{"compound": "aluminium antimonide(110)", "system": "13.2 Å thin film", "method": "DFT-PBEsol", "ionization energy [eV]": 4.9, "measured": "ionisation energy = 5.22 eV ((110) face)"}
{"compound": "LiAlS2", "space_group": "R3m", "system": "(11-20) surface, 7.6 Å film", "method": "HSE06@PBE", "ionization energy [eV]": 6.8}
{"compound": "thortveitite-type indium digermanate(110)", "space_group": "C2/m", "system": "16.0 Å thin film", "method": "optB88-vdW", "ionization energy [eV]": 7.7}
{"compound": "GeSiCSn(112̄0)", "space_group": "P3m1", "system": "3.7 Å thin film", "method": "DFT-PBE", "ionization energy [eV]": 4.8}